SiC2N4 (space group Pn-3m), +3% biaxial strain in the (001) plane / PBEsol / calculated smallest direct gap 4.168 eV
InGeP (space group #160) / RPA@r²SCAN / formation energy 0.07 eV/atom
Zr$_{4}$C$_{2}$NO (space group #65) / PBEsol / volume 12.3 Å³/atom
Ta$_{3}$Nb$_{2}$Rh intermetallic (space group #123) / LDA / calculated band gap 0.00 eV
hafnium manganese sulfide Hf$_{2}$MnS$_{4}$ (space group #12) / PBEsol / density of states within about 0.2 eV of the Fermi level 0.374 states/eV per atom / spin polarisation near the Fermi level -18.58 % / largest spin moment on one atom 3.510 μB
Ga$_{4}$Al$_{3}$P$_{3}$As$_{4}$ (space group #44) / BLYP+D3(BJ) / hole mass (harmonic mean over directions) 0.233 m_e
B8P6SbAs (space group Amm2), -3.6% uniaxial strain along [001] / GFN1-xTB (tight binding) / calculated band gap 1.19 eV
VPtAl intermetallic (space group #194), spins ferromagnetic / LDA (remark: doubtful) / largest spin moment on one atom 0.000 μB
Ti$_{4}$CoAg$_{3}$ intermetallic (space group #123) / PBEsol (remark: doubtful: it relaxed to a cell whose proportions differ from the given one's by over 8%) / transverse speed of sound in a polycrystal 2.090 km/s / elastic Debye temperature 282.6 K
FrNa$_{2}$LiCu$_{2}$P$_{2}$ (space group #12), at 1 GPa / PBEsol / volume 22.0 Å³/atom
Sr$_{2}$MgGa$_{3}$ intermetallic (space group #8) / PBEsol / formation energy -0.41 eV/atom
trigonal BaSi$_{2}$ (space group #164) / MS1 / density of states within about 0.2 eV of the Fermi level 0.216 states/eV per atom / mean Fermi velocity 5.559 10⁵ m/s
Zr$_{2}$CoPtCu$_{2}$In$_{2}$ (space group #115) / r²SCAN / density of states within about 0.2 eV of the Fermi level 0.338 states/eV per atom / spin polarisation near the Fermi level -26.60 % / shear modulus (Hill average) 50.96 GPa / Young's modulus (Hill average) 136.3 GPa / elastic constant C11 229.0 GPa / elastic constant C12 61.65 GPa
TaNi3 (space group P21/m) / vdW-DF / density of states within about 0.4 eV of the Fermi level 0.516 states/eV per atom
Mn$_{2}$GeCl$_{6}$ (space group #12), on the lattice of Mn2GeBr6 / HSE06 / largest spin moment on one atom 4.594 μB
TaNbCo4 (space group P-3m1) / HISS / net magnetic moment 1.57 μB/atom
MnCo4Pt (space group P2/m), +4.5% uniaxial strain along [100] / PBEsol / calculated band gap 0.00 eV
uranium germanide UGe$_{2}$ (space group #65), +3% biaxial strain in the (100) plane / PBEsol / volume 19.8 Å³/atom
chalcopyrite ZnGeP$_{2}$, -1.5% biaxial strain in the (110) plane / revM06 / calculated smallest direct gap 3.105 eV; vs measured: unstrained ZnGeP2 (chalcopyrite, I-42d): smallest direct gap 2.34 eV (298 K, at Gamma)
sodium selenide Na$_{2}$Se (space group #224) / PET-OMAD-S (machine-learned potential) / volume 40.4 Å³/atom; vs measured: Na2Se (Fm-3m): volume 26.31 Å³/atom (diffraction)
LaAsO$_{4}$ (space group #141) / HSE06 / calculated band gap 6.07 eV
Ca3V2O7 (space group I4/mmm), on the lattice of Sr3V2O7 / HSE06 / net magnetic moment 0.17 μB/atom
C$_{2}$N$_{2}$Se$_{3}$ (space group #62) / rVV10 / mean electron effective mass 0.70 m_e
tantalum titanium silicide TaTiSi (space group #129), on the lattice of ZrTiSi / HSE06 / calculated band gap 0.00 eV
ordered Ta$_{0.5}$Nb$_{0.5}$Co$_{2}$Mo (space group #115), +1.5% biaxial strain in the (001) plane, other dimensions held / OFR2 / density of states within about 0.2 eV of the Fermi level 1.391 states/eV per atom
chalcopyrite CdSiAs$_{2}$ / SevenNet-l3i5 (machine-learned potential) / formation energy -0.14 eV/atom; vs measured: formation enthalpy -74.5 kJ/mol, or -0.193 eV/atom
sodium gallium iodide Na$_{3}$GaI$_{4}$ (space group #139), +3% uniaxial strain along [110] / r²SCAN / calculated band gap 2.32 eV
ScNi3Si2 (space group P6/mmm) / MACE-MPA-0 (machine-learned potential) / volume 13.2 Å³/atom
Ga5N4P (space group I-4m2), +1% biaxial strain in the (001) plane, other dimensions held / GFN1-xTB (tight binding) / energy relative to the unstrained cell 1.831 meV/atom / mean in-plane stress, positive in tension 1.946 GPa
Ti$_{2}$CrAg intermetallic (space group #123), on the lattice of Zr2CrAg / WC / density of states within about 0.2 eV of the Fermi level 1.043 states/eV per atom
chromium silicide CrSi (space group #221) / HSE06 / calculated band gap 0.00 eV; vs measured: CrSi (P213): band gap 0 eV (metallic, no gap)
ordered Cd$_{0.75}$Zn$_{0.25}$Se (space group #215) / HSE06 / calculated smallest direct gap 1.734 eV / hole mass (harmonic mean over directions) 0.277 m_e